* Na3As-type rubidium antimonide: HSE06 calculated Eg (direct) 0.77 eV [expt.: Rb3Sb (β, Fm-3m): band gap = 1.0 eV]
* CsHgScI6 (R3): r2SCAN+rVV10 calculated Eg (direct) 1.75 eV
* MoTeSO8 (P3m1, #156): HSE06 calculated Eg (direct) 2.76 eV
* K2Sn2BiAs (Pmn21): HSE06 calculated Eg (direct) 0.56 eV, density 4.71 g/cc
* KIn4Cl5 (I-4): HSE06 calculated Eg (direct) 2.97 eV
* CdBO2F (Cmc21): r²SCAN calculated Eg (direct) 3.30 eV
* clinocervantite (antimony(III,V) oxide): HSE06 calculated Eg (direct) 3.65 eV [expt.: SbO2 (Pna21): band gap = 3.26 eV (powder, UV-vis absorption at room temperature)]
* LuSiB3O8 (P2_1/c, #14): HSE06 calculated Eg (direct) 7.66 eV